{"compound": "AlCNi3", "space_group": "Pm-3m, cubic", "system": "+3% uniaxial strain along [110]", "method": "PET-OMAD-S (machine-learned potential)", "average volume per atom [Å³/atom]": 10.5}
{"compound": "Ag2FBr", "space_group": "Amm2, orthorhombic", "system": "at 4 GPa", "method": "PBEsol", "unit-cell parameter a [Å]": 3.875, "unit cell dimension b [Å]": 3.705, "c-axis lattice parameter [Å]": 9.502, "ρ [g/cm^3]": 7.658, "mean NN distance [Å]": 2.463, "minimum first-shell coordination distance d_min of F [Å]": 2.305}
{"compound": "In2GaAlN4", "space_group": "Cm, monoclinic", "system": "-1% biaxial strain in the (001) plane", "method": "HSE06@PBE", "calculated band gap [eV]": 1.74}
{"compound": "ordered MoSe1.5Te0.5", "space_group": "P3m1, trigonal", "system": "+1.5% biaxial strain in the (0001) plane, other dimensions held", "method": "LDA", "remark": "doubtful", "average electron effective mass [m_0]": 0.67}
{"compound": "HfZr2TaSe8", "space_group": "C2/m", "system": "+1.2% shear strain between [001] and [010]", "method": "rev-vdW-DF2", "elastic strain energy [meV atom⁻¹]": 0.511, "shear stress σs [GPa]": 0.554}
{"compound": "YSbO4", "space_group": "I4_1/amd, tetragonal", "method": "MACE-MPA-0 (machine-learned potential)", "bulk elastic modulus [GPa]": 117}
{"compound": "ordered Zr0.5Ti0.5O2", "space_group": "Cmmm, orthorhombic", "method": "PBEsol", "calculated band gap [eV]": 2.11, "observed": "Zr0.5Ti0.5O2 (alloy, Pbcn): band gap = 3.65 eV (diffuse reflectance at room temperature)"}
{"compound": "Ca4SbI5", "space_group": "I4/mmm, tetragonal", "method": "PET-OMAD-S+D3(BJ) (machine-learned potential)", "remark": "without LO-TO splitting", "ω_max(Γ) [cm⁻¹]": 206}
{"compound": "Li2AgMnO3", "space_group": "P4_2/mnm, tetragonal", "method": "PBE+U", "formation energy [eV/atom]": -1.60}
{"compound": "Co2Pt2PdNi", "space_group": "C2/m, monoclinic", "system": "+1% biaxial strain in the (001) plane, other dimensions held", "method": "PBE", "total magnetic moment per atom [μB per atom]": 0.94}
{"compound": "wurtzite BeTe", "space_group": "P63mc", "system": "-2.25% biaxial strain in the (0001) plane", "method": "PBEsol", "calculated minimum vertical band gap [eV]": 3.012, "observed": "unstrained BeTe (zinc blende, F-43m): smallest direct gap = 4.1 eV (300 K, optical reflection)"}
{"compound": "Mo3Fe3Sn2", "space_group": "Amm2, orthorhombic", "method": "AM05", "density of states within about 0.2 eV of the Fermi energy [states/eV per atom]": 0.664, "spin polarization near the Fermi level [%]": -2.02, "max. atomic spin moment ms [Bohr magnetons]": 2.286}
{"compound": "perovskite-type Mn4C", "space_group": "Pm-3m", "method": "TPSS", "remark": "doubtful", "total magnetic moment per atom [μB per atom]": 0.01}
{"compound": "WVSe4", "space_group": "P-6m2", "system": "-2.25% uniaxial strain along [1-100], other dimensions held", "method": "PBE+D3(BJ)", "mean NN distance [Å]": 2.490, "minimum first-shell coordination distance d_min of Se [Å]": 2.460, "longest Se bond length in the first coordination shell [Å]": 2.534}
{"compound": "Hf2GeSiO8", "space_group": "Cmm2, orthorhombic", "method": "r²SCAN", "average volume per atom [Å³/atom]": 10.4}
{"compound": "ideal beta-cristobalite GeO2", "space_group": "Fd-3m, cubic", "method": "PBEsol", "ρ [g/cm^3]": 2.767, "observed": "GeO2 (phase not stated): density = 4.3 g/cm³"}
{"compound": "SnGeSi2O8", "space_group": "P2/m, monoclinic", "system": "+0.75% biaxial strain in the (001) plane", "method": "SevenNet-l3i5 (machine-learned potential)", "elastic strain energy [meV atom⁻¹]": 1.275, "average in-plane stress (σxx + σyy)/2 (tensile > 0) [GPa]": 2.885}
{"compound": "fluorite-type SiO2", "space_group": "Fm-3m", "method": "TPSS", "remark": "doubtful: it includes the strain energy of another functional's geometry", "formation energy [eV/atom]": -1.68, "observed": "SiO2 (phase not stated): formation enthalpy = -910.9 kJ/mol (298 K)"}
{"compound": "ordered PbGe0.5Sn0.5", "space_group": "P3m1, trigonal", "method": "PET-OMat-S (machine-learned potential)", "G_Hill [GPa]": 7.38, "Hill Young's modulus EH [GPa]": 20.49, "elastic stiffness constant C11 [GPa]": 34.95, "elastic stiffness constant C12 [GPa]": 20.28, "elastic stiffness constant C13 [GPa]": 31.45, "elastic stiffness constant C33 [GPa]": 64.81}
{"compound": "InSbSeTe2", "space_group": "R3m", "system": "+0.75% uniaxial strain along [1-100]", "method": "PBE+D3(BJ)", "average volume per atom [Å³/atom]": 29.0}
{"compound": "ordered Bi2Se0.75Te0.25", "space_group": "P3m1, trigonal", "method": "LDA (VWN)", "density of states within about 0.4 eV of the Fermi energy [states/eV per atom]": 0.501}
{"compound": "CuAu-ordered Al0.5In0.5As", "space_group": "P-4m2, tetragonal", "system": "-1.2% biaxial strain in the (001) plane", "method": "PBE", "average electron effective mass [m_0]": 0.06}
{"compound": "ordered AlP0.5Sb0.5", "space_group": "R3m, rhombohedral", "system": "-1.5% biaxial strain in the (10-10) plane", "method": "LDA (VWN)", "calculated minimum vertical band gap [eV]": 0.229}
{"compound": "BaCaZrTiO6", "space_group": "F-43m, cubic", "method": "SevenNet-l3i5+D3(BJ) (machine-learned potential)", "formation energy [eV/atom]": -3.19}
{"compound": "cubic BaZrO3", "system": "-2.4% uniaxial strain along [110]", "method": "r²SCAN", "average electron effective mass [m_0]": 0.49}
{"compound": "ordered In0.5Ga0.5S", "space_group": "P6_3mc, hexagonal", "system": "-1.5% biaxial strain in the (0001) plane", "method": "PBE0@PBE", "calculated minimum vertical band gap [eV]": 2.937}
{"compound": "corundum-type In2O3", "space_group": "R-3c", "method": "optB88-vdW", "remark": "doubtful: it includes the strain energy of another functional's geometry", "structural energy difference relative to the Pbca form [meV atom⁻¹]": -7.57}
{"compound": "PdNi7Ge7Si", "space_group": "Pm", "method": "SevenNet-l3i5 (machine-learned potential)", "G_Hill [GPa]": 38.40, "Hill Young's modulus EH [GPa]": 105.6}
{"compound": "BiSbSTe2", "system": "free-standing 2D crystal", "method": "PBE", "formation energy [eV/atom]": -0.18}
{"compound": "LaLuNb2O8", "space_group": "I-4, tetragonal", "method": "AM05", "remark": "doubtful", "reciprocal of the direction-averaged inverse hole effective mass [m_0]": 1.899}
{"compound": "TiBr4", "space_group": "C2/c, monoclinic", "system": "-2.4% biaxial strain in the (001) plane", "method": "PBE+D3(BJ)", "calculated minimum vertical band gap [eV]": 1.674}
{"compound": "Sc2InGaS6", "space_group": "Cm, monoclinic", "method": "LDA", "reciprocal of the direction-averaged inverse hole effective mass [m_0]": 0.650}